formula; symmetry; system; functional; remark; result; measured
Y2IrRh; Fm-3m, cubic; nickel on the iridium site, 1 of 8 replaced; vdW-DF2; -; mean density of states in a window of roughly ±0.4 eV centred on E_F 0.486 states/eV per atom; -
SnGe5; P63mc, hexagonal; bismuth on the germanium site (site 4 of 5), 1 of 40 replaced; r²SCAN+rVV10; doubtful; substitution energy 0.9 eV; -
Zr2Ge; P4/nmm, tetragonal; -; DFT (r2SCAN); -; mean density of states in a window of roughly ±0.2 eV centred on E_F 0.635 states/eV per atom; -
Ti3Te2; I4/mmm, tetragonal; -; mBEEF; -; mean density of states in a window of roughly ±0.4 eV centred on E_F 0.786 states/eV per atom; -
TaPd3; -; (10-10)-oriented film, thickness ≈ 14 Å, indexed as {10-10} in the underlying hexagonal cell, Au substituted for the outermost Pd; rMS-RPBEl; -; mean density of states in a window of roughly ±0.2 eV centred on E_F 0.600 states/eV per atom; -
LiCaBi(100) surface; Pnma, orthorhombic; 11.5 Å slab; hybrid DFT (HSE06); -; theoretical band gap E_g 0.9 eV; -
Mg4N2HF; Imma, orthorhombic; -; LDA (VWN); doubtful; direction-averaged hole mass m_h (harmonic mean) 0.956 mₑ; -
Cr4GeSe8; F-43m; neutral Se-on-Cr antisite, 26-atom cell, from the pure elements; DFT (r2SCAN); -; formation enthalpy 2.9 eV; -
Cd4SnS4Se; Cm, monoclinic; neutral vacant sulfur site (site 1 of 4), supercell size: 30 atoms, reference: pure elements; MACE-MPA-0 (machine-learned potential); -; formation enthalpy 1.9 eV; -
double perovskite MgLa2GeO6; -; iron on the magnesium site, 1 of 4 replaced; DFT-PBEsol; -; "total magnetic moment per cell 4 Bohr magnetons; maximum local spin moment 3.384 Bohr magnetons"; -
CaLaAuSn; F-43m; neutral Au-on-Ca antisite, 32-atom cell; hybrid DFT (HSE06); -; theoretical HOMO-LUMO gap 0.000 eV; -
cesium strontium chloride; P4/mbm, tetragonal; -; MS1; -; theoretical band gap E_g 6.0 eV; -
Sn2SiTeSe2S; Cm, monoclinic; -; DFT-PBEsol; -; formation energy from the elements -0.3 eV atom⁻¹; -
SrLa2Ag2Al7; C2/m; In substituting for Ag, 1 in 6; r²SCAN+SOC; -; mean density of states in a window of roughly ±0.4 eV centred on E_F 0.362 states/eV per atom; -
SrTeV2O8; C2/m, monoclinic; -; DFT (r2SCAN); -; volume per atom 16 Å³/atom; SrTeV2O8 (P-1): volume = 14.86 Å³/atom (293 K, diffraction)
Ta2Co6B(111) surface; Fm-3m, cubic; 16.9 Å slab; SOGGA; -; work function 5.2 eV; -